At the GGA-PBEsol level, Ti2Ga2SnGe in P4mm (+1% uniaxial strain along [110]) shows an average volume per atom of 17.7 Å³ per atom. At the GGA-PBE level, CdMg3STe3 in Pmm2 shows a ΔH_f of -0.87 eV/atom. According to r2SCAN0, rutile iron(II) fluoride in P4_2/mnm (+1% uniaxial strain along [001], other dimensions held) has a theoretical band gap of 4.67 eV. According to GGA-PBE, Li2SbOF5 in P3_1 has a ΔH_f of -2.40 eV/atom. At the r²SCAN level, Pd3Ni3GeSi2 in P-6 (at 16 GPa) shows an average volume per atom of 12.0 Å³ per atom. According to GGA-PBE, antifluorite magnesium silicide has a Poisson's ratio (Voigt–Reuss–Hill average) of 0.168, an isotropic aggregate V_P of 7.692 km s⁻¹, a v_t (polycrystal) of 4.861 km s⁻¹ and a Θ_D (elastic) of 573.1 K. In the lab, it shows a Poisson's ratio of 0.18 and a Debye temperature of 398 K. According to DFT-LDA, VTiN2 in P-3m1 has an average volume per atom of 8.9 Å³ per atom. According to DFT-LDA, layered Li2MnO3 in C2/m (at 12 GPa) has a maximum site-projected spin moment of 2.464 μ_B. In the lab, Li2MnO3 (C2/m) at ambient pressure shows an ordered moment of 2.345 μB (for Mn, 6 K, neutron powder diffraction). At the PBE+U level, Cu2MnO4 in Imma shows a net spin moment of 0.51 Bohr magnetons per atom. At the GGA-PBE level, Ru3Fe3S8 in R-3m shows a unit cell dimension a of 6.870 Å, a c-axis lattice parameter of 16.60 Å, a mass per unit volume of 5.340 g cm⁻³ and an average nearest-neighbor distance of 2.229 Å. According to SevenNet-l3i5 (machine-learned potential), BaHfZn2 in P4/mmm (+2% uniaxial strain along [110]) (remark: doubtful: it relaxed to a cell whose proportions differ from the given one's by over 8%) has an average volume per atom of 25.0 Å³ per atom. At the MACE-MPA-0+D3(BJ) (machine-learned potential) level, Ba2BiTaO6 in C2/m shows an average volume per atom of 16.0 Å³ per atom. According to LAK, HfTaNb2N4 in P2/m (at 2.5 GPa) has an average volume per atom of 11.1 Å³ per atom. According to r²SCAN, KLaSn2Se6 in P4/mmm (remark: doubtful: it includes the strain energy of another functional's geometry) has a ΔH_f of -0.89 eV/atom. At the GGA-PBE level, TiTa2NbAl12 in Pmmm (+2.25% shear strain between [010] and [001]) shows an average nearest-neighbor distance of 2.718 Å, a shortest Ti–neighbor distance in the first coordination shell of 2.707 Å and a longest center-to-vertex distance in the Ti coordination polyhedron of 2.921 Å. At the MACE-MPA-0 (machine-learned potential) level, In3B2P2As3 in R3m shows an average volume per atom of 22.0 Å³ per atom.